| crystal | symmetry | case | theory | remark | volume [Å³/atom] | experimental value |
|---|---|---|---|---|---|---|
| HfAlC2 | P4/mmm | +1.2% uniaxial strain along [001] | HSE06 hybrid DFT | - | 12 | - |
| Te | Pm3̄m, cubic | - | r2SCAN meta-GGA | doubtful: two programs disagree under PBEsol | 32 | Te (P3221): volume = 33.77 Å³/atom (diffraction) |
| AlZnCu₄TiSc | P4/mmm, tetragonal | - | rMS-RPBEl | - | 14 | - |
| B2 CoAl | Pm3̄m, cubic | - | r2SCAN meta-GGA | doubtful | 11 | - |
| ordered MgS₀.₈Te₀.₂ | R3m, rhombohedral | - | DFT-LDA | - | 24 | - |
| SnHgS | P2₁/m, monoclinic | - | GGA-PBEsol | - | 26 | - |
| Ti₄C | Pm3̄m, cubic | - | HISS | - | 15 | - |
| MnFePtAl | F-43m | - | MS0 | - | 13 | - |
| CoGe₂ | I4/mcm, tetragonal | - | r2SCAN meta-GGA | - | 14 | - |
| BaMgB2O5 | C2 | -0.5% biaxial strain in the (100) plane | HSE12s | - | 13 | - |
| GaAs | - | - | N12-SX | - | 23 | volume = 22.59 Å³/atom (diffraction) |
| ordered Cd₀.₄Hg₀.₆Se | R3m, rhombohedral | - | HSE06 hybrid DFT | - | 29 | - |
| Cu₅Pt | P4/mmm, tetragonal | - | EAM (force field) | doubtful: it relaxed to a cell whose proportions differ from the given one's by over 8% | 12 | - |
| Zr4N4At3Br | Fmm2 | - | HSE06+D3(BJ) | - | 23 | - |
| AlLiS₂O₈ | C2/m, monoclinic | - | SevenNet-0+D3(BJ) (machine-learned potential) | - | 10 | - |
| ZnMoTiHf | P4mm, tetragonal | - | DFT-LDA | - | 16 | - |